Benchmark for CsCdSb (P4/nmm)

Lattice constant c
- calculated, DFT-r2SCAN: 9.016 Å
- calculated, DFT-PBEsol: 8.852 Å
- expt.: 8.89 Å (single crystal, 100 K, single-crystal X-ray diffraction)

Lattice constant a
- calculated, DFT-r2SCAN: 4.972 Å
- calculated, DFT-PBEsol: 4.896 Å
- expt.: 4.888 Å (single crystal, 100 K, single-crystal X-ray diffraction)